First-principles data

Within PET-OMAD-S (machine-learned potential), B2 ScAg [Pm-3m] is found to have a GH of 32.17 GPa, a Young's modulus (Voigt–Reuss–Hill average) of 85.76 GPa, a C11 of 107.4 GPa, a C12 of 74.56 GPa, a C44 of 50.32 GPa and a Γ-point frequency of the computational cell's topmost phonon branch of 199.5 1/cm.
Within PBEsol, NaRa2O6I [Fm-3m] is found to have a static dielectric constant of 13.1.
SrAg2S2 [P-3m1] was studied in PET-OMat-S (machine-learned potential), where its formation energy from the elements equals -0.90 eV per atom.
Within LDA, ScMg3AlO6 [R3m] is found to have a conduction-band effective mass of 0.44 m₀.
Within HSEsol+SOC, RhPSe [P213] (remark: without LO-TO splitting) is found to have a highest optical phonon frequency at Γ of 418 1/cm.
Within rVV10, ZnWSe4 [C2/c] (P = 3 GPa) is found to have a cell volume per atom of 23.6 Å³/atom.
Within HSE06, ZnPt2In [Pmm2] is found to have a frequency of the lowest Γ-point optical mode (negative values denote imaginary frequencies) of 43.10 1/cm.
ScInS2 [R-3m] was studied in PBEsol, where its formation energy from the elements equals -1.34 eV per atom.
PdSbAs [Pmn21] (under biaxial strain of -0.8% in the (001) plane) was studied in r²SCAN, where its cell volume per atom equals 21.1 Å³/atom.
Within r²SCAN+SOC, RaBaSe2 [R-3m] is found to have a hole effective mass (harmonic mean over directions) of 0.493 m₀.
Within PBEsol, tetragonal zircon BiVO4 [I41/amd] (+4.5% uniaxial strain along [001], other dimensions held) is found to have a calculated band gap Eg of 2.58 eV.
TiCo4Cu3 [I4/mmm] (at the lattice parameters of TiCo4Al3) was studied in PBEsol (remark: without LO-TO splitting), where its highest optical phonon frequency at Γ equals 257 1/cm.
Within r²SCAN, RuIr5 [Cmmm] (under biaxial strain of +2% in the (001) plane) is found to have a unit-cell parameter a of 3.909 Å, a b of 11.73 Å, a lattice constant c of 3.774 Å, a calculated density of 20.38 g cm⁻³, an average nearest-neighbour interatomic distance of 2.704 Å and a shortest bond length from Ru to its first coordination sphere of 2.712 Å.
Within LDA, SrBiBO4 [C2/m] is found to have a hole effective mass (harmonic mean over directions) of 4.341 m₀.
Within r²SCAN, c-trizirconium tetranitride [I-43d] (+2% biaxial strain in (001), no Poisson relaxation) (remark: without LO-TO splitting) is found to have a highest optical phonon frequency at Γ of 668 1/cm.
Within r²SCAN, ScAlNb2O8 [P2] is found to have a polycrystalline P-wave velocity of 7.847 km/s, a S-wave velocity of the polycrystalline material of 3.890 km/s and a Debye temperature ΘD from the average sound velocity of 587.1 K.
Ca2Zn3S4Te [R3m] was studied in PBEsol (remark: without LO-TO splitting), where its highest optical phonon frequency at Γ equals 359 1/cm.
Y2Ru2Ga [Immm] was studied in SevenNet-0 (machine-learned potential) (remark: without LO-TO splitting), where its highest optical phonon frequency at Γ equals 223 1/cm.
Within Stillinger-Weber (force field), CdHgSe2 [Cm] (under biaxial strain of +1.5% in the (001) plane) is found to have a frequency of the lowest Γ-point optical mode (negative values denote imaginary frequencies) of 53.35 1/cm.
rubidium hexachlorozirconate [R-3] (under biaxial strain of +1.2% in the (11-20) plane) was studied in HSE06+D3(BJ), where its cell volume per atom equals 28.4 Å³/atom. When unstrained Rb2ZrCl6 (Fm-3m) is measured, the volume is 29.29 Å³/atom (diffraction).
Mg2Cd2Zn2Te5Se [C2] was studied in r²SCAN, where its calculated density equals 4.967 g cm⁻³, its average nearest-neighbour interatomic distance equals 2.667 Å, its unit-cell parameter a equals 6.286 Å, its b equals 18.98 Å, its lattice constant c equals 6.284 Å and its interaxial angle β in the conventional cell equals 90.14 degrees.
Within HISS, MgCd3S2Se2 [R3m] is found to have a calculated band gap Eg of 1.34 eV.
Mg3TiIr4 [P4/mmm] was studied in PBEsol+DMFT, where its maximum long-time d-shell magnetic moment in the paramagnetic phase equals 0.069 Bohr magnetons, its maximum instantaneous local moment of a d shell equals 1.538 Bohr magnetons and its m*/m_band equals 1.016.
GaAlTe2Se [Cc] was studied in HSE06, where its calculated band gap Eg equals 2.35 eV.
YNbO4 [Cmmm] was studied in HSE06, where its formation energy from the elements equals -3.14 eV per atom.
CoGaF6 [R-3] was studied in PBEsol, where its formation energy from the elements equals -2.14 eV per atom.
Ga2Al5As4Sb3 [R3m] was studied in LC-ωPBE, where its cell volume per atom equals 24.4 Å³/atom.
Al3GaN2As2 [Cmm2] was studied in HSE06, where its density of states within about 0.4 eV of the Fermi energy equals 0.103 states/eV per atom.
MoSi2-type Au2Al [I4/mmm] (+1.6% uniaxial strain parallel to [110]) was studied in OFR2, where its cell volume per atom equals 16.2 Å³/atom.
Within r²SCAN, CaLu3 [P-6m2] (remark: doubtful) is found to have a bulk resistivity at room temperature of 134.4 uOhm cm.
Al2GaB2P5 [Cm] (+3% uniaxial strain parallel to [010]) was studied in PBEsol, where its strain-induced change in total energy equals 7.571 meV/atom and its applied uniaxial stress (σ > 0 for tension) equals 4.814 GPa.
Within r²SCAN, wurtzite-kesterite CZSiS (under biaxial strain of +0.75% in the (001) plane) is found to have a unit-cell parameter a of 6.158 Å, a b of 6.417 Å, a lattice constant c of 9.568 Å, a calculated density of 4.002 g cm⁻³, an average nearest-neighbour interatomic distance of 2.208 Å and a shortest bond length from Si to its first coordination sphere of 2.149 Å. In the lab, Cu2ZnSiS4 (Pc) shows a = 6.134 Å (synchrotron powder X-ray diffraction, on the paper's own axes). In the lab, unstrained Cu2ZnSiS4 (orthorhombic wurtz-stannite, Pmn21) shows a density of 3.94 g/cm³ (observed).